First-principles data

formula; space group; case; experiment; method; remark; result
ZnInGeAs₃; Cm; -; -; r2SCAN+SOC; -; electronic density of states near the Fermi level (within about 0.4 eV) 0.044 states/eV per atom
SnPSe₃; Pc; tellurium-on-selenium substitution (site 6 of 6), Te doping level: 8.33%; undoped SnPSe3 (Pc): band gap 2.0 eV (77 K); DFT (PBEsol); doubtful: the cells may differ in a second way, such as a distortion that only some of them made, so their differences needn't come from the stated change; "calculated widest DOS gap near the Fermi level EF 1.038 eV; calculated energy separation between the highest filled and lowest empty states 1.038 eV"
CrPdP (101̄0) surface; P6̄2m; 5.5 Å thin film; -; DFT (PBEsol); -; "average distance from each atom to its closest neighbor 2.366 angstrom; height difference between the highest and lowest nuclei in the film 3.995 angstrom; shortest interatomic distance d_min 2.342 angstrom"
Ag₃Cu₄ (010) surface; Cm; 4.1 Å thin film; -; hybrid DFT (HSE06); -; E_vac − EF 4.14 eV